[HSE06 hybrid DFT] KF (space group Pm-3m): volume = 16.8 Å³ per atom [measured: KF (Fm-3m): volume 19.11 Å³/atom (diffraction)]
[rev-vdW-DF2] monoclinic SnGeSSe (space group P21/m): volume = 24.2 Å³ per atom
[DFT (PBEsol)] tetragonal NbMoAl2 (space group P4mm): volume = 16.0 Å³ per atom
[AM05] tetragonal BaSrSnGeN4 (space group I-4): volume = 16.4 Å³ per atom
[HSE06 hybrid DFT] monoclinic Ca2Rh2SnSiN2 (space group P21/m): volume = 17.4 Å³ per atom
[r2SCAN meta-GGA] LaCuO3 (space group P21/c): volume = 15.0 Å³ per atom [measured: LaCuO3 (P4/mmm): volume 11.59 Å³/atom (diffraction)]
[r2SCAN meta-GGA] BaCaSnAs2 (space group Cmc21): volume = 30.5 Å³ per atom
[DFT (PBEsol)] monoclinic Nb2RuTe4 (space group C2/m): volume = 22.1 Å³ per atom